First-principles data

compound & space group & case & method & bulk modulus [GPa] & experimental value \\
\hline
La2In & P-6m2 & - & DFT-r2SCAN & 41 & - \\
RbZnBi & P63/mmc & - & r2SCAN+rVV10 & 25 & - \\
NbPS & Immm & - & DFT-r2SCAN & 150 & - \\
orthorhombic hydrogen chloride & - & - & r2SCAN+rVV10 & 8 & HCl (solid): bulk modulus = 0.79 GPa \\
tetragonal chromium monoboride & I4$_{1}$/amd & - & DFT-r2SCAN & 272 & CrB (Cmcm): bulk modulus = 269 GPa (powder, X-ray diffraction under hydrostatic compression) \\
AgCdO$_{4}$V & Cmcm & - & DFT-r2SCAN & 109 & - \\
YAgHg2F8 & I422 & - & DFT-r2SCAN & 67 & - \\
H$_{6}$La$_{2}$Mn & Fm$\bar{3}$m & - & DFT-r2SCAN & 79 & - \\
AuIn$_{3}$Sr & I4mm & - & DFT-r2SCAN & 54 & - \\
AlSb2Se2Cl4 & P-1 & - & DFT-r2SCAN & 10 & - \\
CsAlO2 & Fd-3m & - & DFT-r2SCAN & 103 & - \\
Cu$_{2}$GaY$_{3}$ & P$\bar{3}$m1 & - & DFT-r2SCAN & 73 & - \\
AgBa$_{2}$InO$_{4}$ & P4/mmm & - & DFT-r2SCAN & 88 & - \\
BaRh$_{3}$Sn$_{2}$ & P6/mmm & - & DFT-r2SCAN & 114 & - \\
MnPd$_{5}$Zn$_{2}$ & I4/mmm & - & DFT-r2SCAN & 159 & - \\
V-phase Ni$_{4}$Si$_{7}$Ti$_{4}$ & - & - & DFT-r2SCAN & 184 & - \\
MgFeTi4O10 & Amm2 & - & r2SCAN+U & 181 & - \\
Ag3TeS & P-1 & - & r2SCAN+rVV10 & 37 & - \\
MnNi$_{3}$ & I4/mmm & - & DFT-r2SCAN & 190 & - \\
NaC3H10P2O7N·H2O & P-1 & - & r2SCAN+rVV10 & 32 & - \\
Ag$_{4}$O$_{5}$Sb$_{2}$ & Pnna & - & DFT-r2SCAN & 33 & - \\
GeS$_{4}$Te$_{4}$V$_{4}$ & F$\bar{4}$3m & - & DFT-r2SCAN & 40 & - \\
In$_{5}$Pt & I4/mcm & nonmagnetic calculation & r2SCAN+rVV10 & 76 & - \\
ordered CoGe$_{0.5}$Si$_{0.5}$ & P2$_{1}$ & - & DFT-r2SCAN & 209 & - \\